{"formula": "CoP2O6", "sg": "P-31m", "case": "on the lattice of CoAs2O6", "xc": "GGA-PBEsol", "magnetic moment [Bohr magnetons per atom]": 0.33}
{"formula": "MnTe", "sg": "F-43m, no. 216", "xc": "TM", "magnetic moment [Bohr magnetons per atom]": 2.48}
{"formula": "ZrVS3Se", "sg": "P3m1, no. 156", "xc": "r2SCAN+rVV10", "magnetic moment [Bohr magnetons per atom]": 0.17}
{"formula": "PtNi", "sg": "R-3m, no. 166", "xc": "HSE06 hybrid DFT", "magnetic moment [Bohr magnetons per atom]": 0.66, "observed": "Ni0.5Pt0.5 (alloy, Fm-3m): saturation moment per atom 0.22 μB (average moment per atom)"}
{"formula": "MgMn2P2", "sg": "P-3m1, no. 164", "xc": "MVS", "magnetic moment [Bohr magnetons per atom]": 0.93}
{"formula": "CaCo2O6", "sg": "P-31m, no. 162", "case": "lattice fixed to that of CaIr2O6", "xc": "r2SCAN meta-GGA", "magnetic moment [Bohr magnetons per atom]": 0.44}
{"formula": "Sr2CoZnO2Se2", "sg": "P3m1", "xc": "HISS", "remark": "not the ground state", "magnetic moment [Bohr magnetons per atom]": 0.38}
{"formula": "VTe2", "sg": "P-6m2, no. 187", "xc": "r2SCAN meta-GGA", "magnetic moment [Bohr magnetons per atom]": 0.33}
{"formula": "Ta3MnRh4", "sg": "I4/mmm, no. 139", "xc": "r2SCAN+rVV10", "magnetic moment [Bohr magnetons per atom]": 0.45}
{"formula": "MgVO2", "sg": "C2/m, no. 12", "case": "under uniaxial strain of +1% in the [100] direction", "xc": "LC-ωPBE", "magnetic moment [Bohr magnetons per atom]": 0.00}
{"formula": "HfTiMoCo", "sg": "P4mm, no. 99", "xc": "r2SCAN+rVV10", "magnetic moment [Bohr magnetons per atom]": 0.13}
{"formula": "MnPtF6", "sg": "R-3, no. 148", "case": "under uniaxial strain of +3% in the [11-20] direction", "xc": "HISS", "magnetic moment [Bohr magnetons per atom]": 0.00}
{"formula": "PtNi3O6", "sg": "R3, no. 146", "case": "under biaxial strain of +3% in the (0001) plane, other dimensions fixed", "xc": "r2SCAN meta-GGA", "magnetic moment [Bohr magnetons per atom]": 0.00}
{"formula": "FeTaF6", "sg": "Fm-3m, no. 225", "xc": "DFT-LDA", "magnetic moment [Bohr magnetons per atom]": 0.38}
{"formula": "SrCu3O4", "sg": "Cmmm, no. 65", "case": "-1.5% [010] uniaxial strain, lateral dimensions fixed", "xc": "HSE06 hybrid DFT", "remark": "doubtful", "magnetic moment [Bohr magnetons per atom]": 0.12}
{"formula": "Ba2Au2CoO2Se2", "sg": "I4/mmm", "case": "on the lattice of Ba2Ag2CoO2Se2", "xc": "r2SCAN meta-GGA", "remark": "doubtful: a control may not isolate what it is meant to, or may not be quite as described", "magnetic moment [Bohr magnetons per atom]": 0.32}
{"formula": "CrCuSe4", "sg": "P2/m", "case": "on the lattice of CrAuSe4", "xc": "r2SCAN meta-GGA", "magnetic moment [Bohr magnetons per atom]": 0.00}
{"formula": "ordered MnS0.2Se0.6Te0.2", "sg": "R3m, no. 160", "case": "lattice fixed to that of Zn5SSe3Te", "xc": "HSE06 hybrid DFT", "magnetic moment [Bohr magnetons per atom]": 2.50}
{"formula": "ordered CuAl0.5Ga1.5O4", "sg": "R-3m, no. 166", "xc": "v2-sregTM", "magnetic moment [Bohr magnetons per atom]": 0.14}
{"formula": "FeGaPb", "sg": "F-43m, no. 216", "xc": "LDA (VWN)", "remark": "not the ground state", "magnetic moment [Bohr magnetons per atom]": 0.63}
{"formula": "V3GaO6", "sg": "R3, no. 146", "case": "lattice fixed to that of ScV3O6", "xc": "HSE06 hybrid DFT", "magnetic moment [Bohr magnetons per atom]": 0.60}
{"formula": "CaMnF6", "sg": "R-3, no. 148", "case": "under uniaxial strain of -3% in the [0001] direction", "xc": "DFT-LDA", "magnetic moment [Bohr magnetons per atom]": 0.38}
{"formula": "MnAu2", "sg": "I4/mmm, no. 139", "xc": "DFT-LDA", "magnetic moment [Bohr magnetons per atom]": 1.26, "observed": "saturation moment per atom 1.13 μB (tetragonal, in a saturating field, field-induced ferromagnetic state, fields up to 300 kOe, pulsed-field magnetization)"}
{"formula": "VFe3O6", "sg": "R3, no. 146", "xc": "BEEF-vdW", "remark": "not the ground state", "magnetic moment [Bohr magnetons per atom]": 1.30}
{"formula": "tetragonal Mn3Ge", "sg": "I4/mmm", "xc": "r2SCAN meta-GGA", "remark": "not the ground state; doubtful", "magnetic moment [Bohr magnetons per atom]": 1.30, "observed": "saturation moment per atom 0.23 μB (D0_22, 298 K, composition Mn3.4Ge)"}
{"formula": "PtNi2Zn", "sg": "I-4m2", "xc": "rMS-RPBEl", "magnetic moment [Bohr magnetons per atom]": 0.37}
{"formula": "MnPd5", "sg": "P4/mmm", "xc": "r2SCAN meta-GGA", "remark": "not the ground state", "magnetic moment [Bohr magnetons per atom]": 0.63}
{"formula": "NiSc2SiO6", "sg": "R-3", "xc": "PBEsol+SOC", "magnetic moment [Bohr magnetons per atom]": 0.20}
{"formula": "Mn2InGa2", "sg": "Cmmm, no. 65", "xc": "BEEF-vdW", "remark": "not the ground state", "magnetic moment [Bohr magnetons per atom]": 1.36}
{"formula": "CuFeSb", "sg": "P4/nmm, no. 129", "xc": "r2SCAN meta-GGA", "magnetic moment [Bohr magnetons per atom]": 0.86, "observed": "saturation moment per atom 0.5667 μB (polycrystal, 2 K, SQUID magnetometry)"}
{"formula": "LaFe2", "sg": "Fd-3m, no. 227", "xc": "r2SCAN meta-GGA", "magnetic moment [Bohr magnetons per atom]": 1.36}
{"formula": "Na2CoO2", "sg": "R-3m, no. 166", "xc": "r2SCAN meta-GGA", "magnetic moment [Bohr magnetons per atom]": 0.69}